Calculated properties

At the r2SCAN meta-GGA level, a (001)-oriented surface of wurtzite-kesterite Cu₂ZnGeO₄ (remark: may be polar) shows a surface energy of 0.69 J/m².
At the HSE06 hybrid DFT level, GaTi₄Ge₂SbO₁₆ (#51) shows a theoretical band gap with spin-orbit coupling of 2.95 eV.
At the r2SCAN+rVV10 level, La₃AlC₃ (#51) shows a volume of 21.7 Å³ per atom.
At the HSE06 hybrid DFT level, Mg₃Se₂S (#71) shows a theoretical least direct gap of 2.92 eV and a theoretical band gap with spin-orbit coupling of 2.84 eV.
According to r2SCAN meta-GGA, Sn₅Ge (#86) has a shear modulus of 24 GPa and a Young's modulus of 62 GPa.
According to HSE06 hybrid DFT, silver pyrosilicate (#12) has a theoretical least direct gap of 1.46 eV and a theoretical band gap with spin-orbit coupling of 1.45 eV.
According to r2SCAN meta-GGA, Nd₂NiGe₃ (#44) has a volume of 21.1 Å³ per atom.
At the r2SCAN meta-GGA level, Rb₂Hf₉N₁₂ (#157) shows a density of 9.72 g/cm³, a cohesive energy of 6.74 eV/atom and a states at Fermi level of 0.161 per eV per atom.
According to r2SCAN+rVV10, Ac4TeSeS4 (P21/m) has a volume of 29.6 Å³ per atom.
According to HSE06 hybrid DFT, lanthanum hafnate pyrochlore has a net magnetic moment of 0.00 μB per atom.
At the r2SCAN meta-GGA level, MgBeTe₂ (#122) shows a formation energy of -0.72 eV per atom.
According to r2SCAN meta-GGA, CaHf₇S₁₂ (#63) has a volume of 21.3 Å³ per atom.
According to r2SCAN meta-GGA, TlRuTeO₆ (#163) has a net magnetic moment of 0.00 μB per atom.
According to r2SCAN+rVV10, ZnInGa₂As₃Te (#31) has a formation energy of -0.42 eV per atom.
At the r2SCAN+U+rVV10 level, Rb2Cu3O4 (I4/mmm) (remark: the magnetic order is undecided) shows a largest atomic moment of 0.64 μB, a magnetisation of 0.04 T, a size of the spin polarisation at Fermi level of 85 % and a lead of parallel spins over the best other order of -68 meV per magnetic atom.
At the r2SCAN meta-GGA level, FeCo2 (P4/mmm) shows a largest atomic moment of 3.02 μB, a magnetisation of 2.29 T, a size of the spin polarisation at Fermi level of 63 % and a lead of parallel spins over the best other order of 278 meV per magnetic atom.
At the r2SCAN+rVV10 level, Si3O3(PO4)2 (P-1) shows a volume of 13.4 Å³ per atom.
According to r2SCAN+U, Cu₂Ga₄O₇ (#12) has a shear modulus of 64 GPa and a Young's modulus of 172 GPa.
At the r2SCAN meta-GGA level, NiRh₃O₈ (#47) shows a theoretical band gap of 0.00 eV.
According to r2SCAN meta-GGA, Al17P18H3 (R3m) has a bulk modulus of 80 GPa.
At the r2SCAN meta-GGA level, NbSi (#141) shows a volume of 15.3 Å³ per atom.
At the r2SCAN+rVV10 level, Rh₄GaGeAs₂ (#1) shows a density of 9.67 g/cm³, an energy above competing phases of 174 meV/atom, a cohesive energy of 5.02 eV/atom and a states at Fermi level of 0.39 per eV per atom.
According to r2SCAN+rVV10, RhZn₂Ga (#67) has a formation energy of -0.43 eV per atom.
According to r2SCAN meta-GGA, a (121)-oriented surface of YAu₄ (#87) has a work function of 4.31 eV.
According to HSE06 hybrid DFT, Li₂Gd₄Bi₈O₁₉ (#5) has a theoretical least direct gap of 3.24 eV.
At the r2SCAN meta-GGA level, Mo₅TcGe₆Si₆ (#13) shows a density of 7.32 g/cm³, an energy above competing phases of 18 meV/atom, a cohesive energy of 5.07 eV/atom and a states at Fermi level of 0.12 per eV per atom.
According to PBEsol, at the ground state's structure, KGdI₄ (#2) has an estimated depth of Ce³⁺'s 5d level below the conduction band of 0.79 eV.
At the the study of adsorption in HSE06+D4 (starting from r2SCAN's structures) level, the (010) surface of Zr4N (Cmce) shows an adsorption energy of H by HSE06+D4 of -1.22 eV, an adsorption energy of N by HSE06+D4 of -2.48 eV and an adsorption energy of H less that of N by HSE06+D4 of 1.26 eV.
According to r2SCAN meta-GGA, Li2Co12Ni7 (P-6) has a volume of 10.6 Å³ per atom.
At the HSE06 hybrid DFT level, CuMg2BS4 (Pmn21) shows a theoretical least direct gap of 3.84 eV.
According to an estimate of Ce³⁺'s light (PBEsol ΔSCF and a learned potential's force constants, scaled to measurement), takedaite (calcium orthoborate) has an estimated energy of Ce³⁺'s 5d-4f emission of 3.18 eV.
According to r2SCAN, against HSE06's band edges, the H interstitial (Hᵢ) in ScTaSi₂O₈ (#119) has a defect's donor level, below the conduction-band bottom of 0.93 eV, a defect's deepest level, from the nearer band edge of 0.93 eV and a formation energy of interstitial H⁺ at the valence-band top, from H2 gas of -1.91 eV.